When CaHfO₆PbTi (space group Pm) (under 6 GPa pressure) is calculated with HSE06, the calculated band gap is 3.61 eV.
We ran WC on Al₂GaIn₂P₅ (space group R3m) and found that its hole mass (harmonic mean over directions) is 0.255 m_e.
We ran PET-OMat-S (machine-learned potential) on hafnium monosilicide (space group Cmcm) and found that its volume is 20.1 Å³/atom. Measurements on HfSi (Pnma) find a volume of 16.97 Å³/atom (diffraction).
When Heusler AlFe₂V is calculated with SevenNet-l3i5 (machine-learned potential), the lowest optical phonon at the zone centre (negative if imaginary) is 206.1 cm⁻¹.
We ran r2SCAN on HfO₈SiSn₂ (space group C2/m) and found that its mean distance from the Sn site to its 6 nearest neighbours is 2.058 Å.
We ran revPBE+D3 on GaInPSb (space group R3m) (under uniaxial strain of -1.6% in the [0001] direction) and found that its volume is 27.2 Å³/atom.
We ran PBE on CoMnP (space group P-62m) (P-62m symmetry prior to optimization) and found that its density of states within about 0.2 eV of the Fermi level is 0.585 states/eV per atom, its spin polarisation near the Fermi level is -18.97 % and its largest spin moment on one atom is 2.538 μB.
We ran PET-OMat-S (machine-learned potential) on Ag₄NbSc₂Zr (space group Pmm2) and found that its volume is 19.5 Å³/atom.
When Cu₂Rh (space group P-3m1) is calculated with PBEsol, the energy of formation is 0.05 eV/atom.
When NiCu5 (space group C2/m) (-0.75% biaxial strain in the (001) plane) is calculated with EAM (force field), the volume is 11.6 Å³/atom.
We ran PBEsol on BaBiFeO₆Pb (space group F-43m) (AFM stacking of FM (001) layers) and found that its lattice constant a is 8.203 Å, its density is 8.488 g/cm³ and its mean distance to the nearest neighbour is 2.123 Å.
When CuLi₂S₂ (space group I-4) is calculated with PBE (remark: doubtful), the density of states within about 0.4 eV of the Fermi level is 0.589 states/eV per atom.
We ran r2SCAN on Na2CdSnO4 (space group P-6m2) (remark: doubtful: it includes the strain energy of another functional's geometry) and found that its energy of formation is -1.55 eV/atom.
When Hg3PSb (space group Pmm2) is calculated with PET-MAD-S 1.6 (machine-learned potential), the energy of formation is 0.33 eV/atom.
When Fe₂MnNi₉ (space group P4/mmm) (under biaxial strain of +3% in the (110) plane) is calculated with SevenNet-l3i5 (machine-learned potential), the energy relative to the unstrained cell is 20.43 meV/atom and the mean in-plane stress, positive in tension is 9.686 GPa.
When PbSe₄SiZn (space group I-4) is calculated with r2SCAN, the mean electron mass is 0.55 m_e.
We ran r2SCAN on Ni₂PtSi₄Ti (space group Pm) (under 10 GPa pressure) (remark: doubtful: the average over energy may be far from the value at the Fermi level itself, and can even change the other way) and found that its density of states within about 0.2 eV of the Fermi level is 0.503 states/eV per atom.
When Ge₃N₈Si₃ (space group Pm) (under biaxial strain of +0.75% in the (001) plane) is calculated with revPBE, the calculated smallest direct gap is 3.477 eV.
When Ga₂Se₂Te (space group R3m) is calculated with rev-vdW-DF2 (remark: doubtful: it includes the strain energy of another functional's geometry), the energy of formation is -0.33 eV/atom.
When C₅Si (space group P3m1) (under biaxial strain of +1.5% in the (0001) plane) is calculated with PBEsol, the lattice constant a is 2.756 Å, the lattice constant c is 6.734 Å, the density is 3.305 g/cm³, the mean distance to the nearest neighbour is 1.591 Å, the shortest distance from C to its first shell of neighbours is 1.527 Å and the longest distance from C to its first shell of neighbours is 1.672 Å.
We ran PBE on Ga₂PSb (space group P-4m2) and found that its volume is 25.2 Å³/atom.
When Al₂AsSb (space group P-4m2) is calculated with r2SCAN, the volume is 26.0 Å³/atom.
We ran PBEsol on AgCa₆In (space group P-6m2) (remark: without LO-TO splitting) and found that its top optical phonon is 211 cm-1.
When CdGe₂O₆Zn (space group R3) is calculated with PBE (remark: doubtful: it includes the strain energy of another functional's geometry), the energy of formation is -1.43 eV/atom.